Simulation summary

face-centered cubic platinum ((001)-plane biaxial strain: +2.4%, cell clamped out of plane) was studied in DFT-PBEsol, where its phonon-limited resistivity at 300 K equals 11.1 μΩ cm. In the lab, unstrained Pt (Fm-3m) shows a resistivity of 10.6 μΩ cm (wire).

Within DFT-PBEsol, A15 Mo3Ge is found to have a phonon-limited resistivity at 300 K of 15.0 μΩ cm. Experimentally, Mo3Ge (Pm-3n) has a resistivity of 33.5 μΩ cm.

TaMo3 (P4/mmm) (on the lattice of WMo3) was studied in DFT-PBEsol, where its phonon-limited resistivity at 300 K equals 4.0 μΩ cm.

Within DFT-PBEsol, C15 HfW2 (+0.5% uniaxial strain parallel to [111]) is found to have a phonon-limited resistivity at 300 K of 11.1 μΩ cm.

211 MAX phase Ti2AlC (biaxial ε∥ = +1%, (0001) plane) was studied in DFT-PBEsol, where its phonon-limited resistivity at 300 K equals 11.6 μΩ cm. In experiments on unstrained Ti2AlC (211 MAX phase, P63/mmc), the resistivity is 36 μΩ cm (300 K).

body-centered tetragonal indium (under +3% shear between [001] and [100]) was studied in DFT-PBEsol (remark: doubtful), where its phonon-limited resistivity at 300 K equals 7.7 μΩ cm. Measurements on unstrained In (I4/mmm) find a resistivity of 8 μΩ cm (polycrystal, 273 K, handbook value).

Within DFT-PBEsol, rocksalt scandium antimonide ((110)-plane biaxial strain: +1%, cell clamped out of plane) is found to have a phonon-limited resistivity at 300 K of 16.4 μΩ cm.

Within DFT-r2SCAN, antiperovskite Ca3GeN is found to have a phonon-limited resistivity at 300 K of 64.7 μΩ cm.

Within DFT-PBEsol, AlB2-type ZrB2 (P6/mmm) is found to have a phonon-limited resistivity at 300 K of 4.8 μΩ cm. Experiment gives it a resistivity of 10 μΩ cm (AlB2-type hexagonal, ceramic, 300 K, four-probe ac resistivity).

rock-salt HfC (Fm-3m) was studied in DFT-r2SCAN, where its phonon-limited resistivity at 300 K equals 13.1 μΩ cm. When it is measured, the resistivity is 45 μΩ cm (rock salt).

D022 titanium trialuminide (I4/mmm) was studied in DFT-r2SCAN, where its phonon-limited resistivity at 300 K equals 9.5 μΩ cm. In the lab, TiAl3 (I4/mmm) shows a resistivity of 20 μΩ cm (film, approximate value).

B2 ScRu (Pm-3m) was studied in DFT-PBEsol, where its phonon-limited resistivity at 300 K equals 7.9 μΩ cm.